Calculated properties

GW (G₀W₀@PBE) predicts that ordered In0.75Al0.25P in Cm, no. 8 has a calculated VBM–CBM gap of 1.8 eV. In experiments on In0.75Al0.25P (alloy, P63mc), the band gap is 2.05 eV (nanostructure, 300 K, cathodoluminescence). r2SCAN predicts that a sheet of GaTe (two layers, parallel, Te over Te) has a calculated VBM–CBM gap of 1.4 eV. r2SCAN predicts that a free-standing 2D crystal of SnS2 (two stacked monolayers, same orientation, sulfur above deeper-lying sulfur) has a calculated VBM–CBM gap of 1.8 eV. PBE predicts that ordered Sn0.5Ge0.5Se in Cmc2_1, no. 36 (remark: doubtful: the gap is so narrow that the bands may be crossed or inverted) has a calculated VBM–CBM gap of 0.1 eV. HSE06 gives SiGeTeS3 in P1 (1 + 1 superlattice) a calculated VBM–CBM gap of 2.2 eV. TPSS gives Ga2Al2SiCO2 in P3m1, no. 156 (1/1 superlattice) a calculated VBM–CBM gap of 0.0 eV. PBE gives a free-standing 2D crystal of TiSe2 (2L, θ = 180°, Se atop Ti) a calculated VBM–CBM gap of 0.0 eV. HSE06@PBE predicts that Sn2GeSiO8 in Pm has a calculated VBM–CBM gap of 3.4 eV. LDA (VWN) gives a sheet of GaSe (two layers, turned 180°, Se over Se) a calculated VBM–CBM gap of 1.5 eV. PBE+D3 predicts that In2GaAlP4 in Pmm2 has a calculated VBM–CBM gap of 1.5 eV. Experimentally, Al0.25Ga0.25In0.5P (alloy, F-43m) has a band gap of 2.25 eV (disordered alloy, at direct-indirect crossover composition). revPBE gives antiperovskite ZnCCo3 a calculated VBM–CBM gap of 0.0 eV. optB88-vdW predicts that Pd2Cu2InSnBi2 in P3m1 (2 + 2 superlattice) has a calculated VBM–CBM gap of 0.0 eV. SCAN gives TiNbCo2Pt2Al2 in Pmmm, no. 47 (1/1 superlattice) a calculated VBM–CBM gap of 0.0 eV. PBE gives TaNbCN in P3m1, no. 156 (4/4 superlattice) a calculated VBM–CBM gap of 0.0 eV. PBE+D3 gives fcc Ca a calculated VBM–CBM gap of 0.0 eV. When it is measured, the band gap is 0 eV (a metal, no gap). r2SCAN predicts that MoWGe2Si2 in Amm2, no. 38 (1/1 superlattice) has a calculated VBM–CBM gap of 0.0 eV. PBE0@PBE gives Hf2SiGeO8 in Cmmm, no. 65 (2/2 superlattice) a calculated VBM–CBM gap of 4.2 eV. PBE predicts that zinc-blende Si0.5Ge0.5 (1/1 superlattice) has a calculated VBM–CBM gap of 0.6 eV. Measurements on Si0.5Ge0.5 (alloy, amorphous) find an optical gap of 1.45 eV (film, hydrogenated a-Si,Ge:H, about 50 at.% Ge, glow discharge, Tauc plot). r2SCAN gives CoNiCu in P3m1 a calculated VBM–CBM gap of 0.0 eV. HSE06@PBE predicts that Rb2NaAuO in P4/mmm, no. 123 has a calculated VBM–CBM gap of 1.9 eV. GLLB-SC predicts that GaAlAsP in Pmm2, no. 25 (1/1 superlattice) has a calculated VBM–CBM gap of 2.2 eV. PBEsol gives HfZrO4 in I-4m2 (1 + 1 superlattice) a calculated VBM–CBM gap of 4.0 eV. WC predicts that CuRuRhNiAl4 in Pm, no. 6 (2/2 superlattice) has a calculated VBM–CBM gap of 0.0 eV. LDA gives TaSb2 in C2/m, no. 12 a calculated VBM–CBM gap of 0.0 eV. Experimentally, it has a band gap of 0 eV (a metal, no gap).